r2SCAN+rVV10 predicts that SnSiTe (space group P4/nmm) (under biaxial strain of +1.6% in the (001) plane) has a volume of 25 Å^3/atom. PBE+U predicts that Li2Mn5Si4O14 (space group P1) has a volume of 12 Å^3/atom. DFT-r2SCAN predicts that PbGe2SiO8 (space group Pmmm) has a volume of 10 Å^3/atom. DFT-PBE predicts that In2PAs (space group R-3m) has a volume of 23 Å^3/atom. DFT-PBEsol predicts that ordered In0.5Ga0.5AlO3 (space group Cm) has a volume of 11 Å^3/atom. PBE+U predicts that Sr5Mn5O14 (space group P-3m1) has a volume of 14 Å^3/atom. AM05 gives rock-salt titanium carbide a volume of 10 Å^3/atom. When it is measured, the volume is 10.13 Å³/atom (diffraction). EDIP (force field) predicts that 4H-silicon carbide (under biaxial strain of -0.8% in the (11-20) plane) has a volume of 10 Å^3/atom. In experiments on unstrained SiC (R3m), the volume is 10.35 Å³/atom (diffraction). DFT-PBEsol gives Sr2LaNbO6 (space group P4/mmm) a volume of 16 Å^3/atom. MS2 gives HfZr2Nb2N5 (space group I4mm) (at 5 GPa) a volume of 11 Å^3/atom. DFT-r2SCAN gives rutile tantalum dioxide (space group P4_2/mnm) a volume of 12 Å^3/atom. When TaO2 (I41/a) is measured, the volume is 11.31 Å³/atom (diffraction). DFT-r2SCAN gives ordered Sn0.25Ge0.75 (space group P-6m2) (under biaxial strain of +2% in the (0001) plane) a volume of 27 Å^3/atom. DFT-PBE gives WMoO6 (space group Fm-3m) a volume of 14 Å^3/atom. DFT (LDA) predicts that SnPb2S3 (space group I4/mmm) (under uniaxial strain of +1.5% in the [001] direction) has a volume of 24 Å^3/atom. MACE-MPA-0 (machine-learned potential) predicts that BaSrRu2O6 (space group Pmma) (Pmma order with 33% unlike pairs) has a volume of 13 Å^3/atom. SCAN gives B1 cesium bromide a volume of 48 Å^3/atom.